Computed values

At the SevenNet-0 (machine-learned potential) level, tetragonal Ta<sub>2</sub>V (No. 139) shows a bulk modulus K of 209 GPa.
At the PBEsol level, tetragonal ZrTiS<sub>4</sub> (No. 82) shows a formation energy per atom of -1.1 eV/atom.
According to r2SCAN+rVV10, PdTeO3 (P21/m) (-1% biaxial strain in the (001) plane) has an atomic volume of 15 Å^3/atom.
At the PET-OMAD-S (machine-learned potential) level, monoclinic In<sub>5</sub>P<sub>2</sub>Bi<sub>2</sub>Sb (No. 5) shows an atomic volume of 32 Å^3/atom.
According to PBEsol, orthorhombic SnGe<sub>3</sub>C<sub>6</sub> (No. 44) has a density of electronic states g(E) within roughly 0.2 eV on either side of the Fermi level of 0.137 states/eV per atom.
According to PET-MAD-S 1.6 (machine-learned potential), monoclinic Al<sub>5</sub>N<sub>2</sub>Sb<sub>3</sub> (No. 8) has a Voigt–Reuss–Hill shear modulus of 34.80 GPa, an aggregate Young's modulus Y (VRH) of 87.05 GPa, a Hill-averaged Poisson ratio of 0.251, a longitudinal sound speed in the polycrystalline material of 4.841 km s⁻¹, a polycrystalline shear wave velocity of 2.792 km s⁻¹ and a Debye temperature from elastic constants of 342.0 K.
According to HSE06, vacancy-ordered double perovskite cesium hafnium bromide (No. 225) (same cell size and shape as Cs<sub>2</sub>PoBr<sub>6</sub>) has a calculated minimum direct band gap of 4.397 eV.
According to PBEsol, HoPo (I4/mmm) (+3% biaxial strain in the (001) plane) (remark: doubtful) has a unit-cell edge length a of 4.558 Å, a distance from Ho to its farthest first-shell neighbor of 3.278 Å and an out-of-plane strain ε<sub>⊥</sub> for the (001) orientation of -0.465 %.
According to r²SCAN, tetragonal MgPb<sub>4</sub>Se<sub>4</sub>Te (No. 107) has an orientationally averaged effective hole mass (harmonic average) of 0.198 mₑ.
According to PBEsol, hexagonal zirconium digermanide (No. 191) has an atomic volume of 19 Å^3/atom. Experiment gives ZrGe2 (Cmcm) a volume of 17.78 Å³/atom (diffraction).
According to PET-OMat-S (machine-learned potential), hexagonal NbCo<sub>3</sub>B<sub>2</sub> (No. 191) has a frequency of the lowest Γ-point optical mode (negative values denote imaginary frequencies) of 109.9 cm⁻¹.
At the MACE-MPA-0 (machine-learned potential) level, orthorhombic Ti<sub>5</sub>CrMn<sub>6</sub> (No. 71) shows a bulk modulus K of 175 GPa.
At the r²SCAN level, MgBe3S3Se (Pmm2) (on the lattice of CdBe3S3Se) shows a calculated band gap E<sub>g</sub> of 3.3 eV.
At the PBEsol level, rhombohedral La<sub>4</sub>Ti<sub>3</sub>O<sub>12</sub> (No. 148) ((11-20) biaxial strain, ε = -1%) shows an orientationally averaged effective hole mass (harmonic average) of 1.183 mₑ, a strain energy per atom of 2.491 meV per atom and a ⟨σ<sub>∥</sub>⟩ (tension positive) of -3.076 GPa.
According to rSCAN, SrMg2Au2Sn2 (R-3m) (remark: doubtful: it includes the strain energy of another functional's geometry) has a formation energy per atom of -0.6 eV/atom.
According to HISS, Cu4AlInS6 (Cm) (+1% uniaxial strain along [001]) has an atomic volume of 19 Å^3/atom.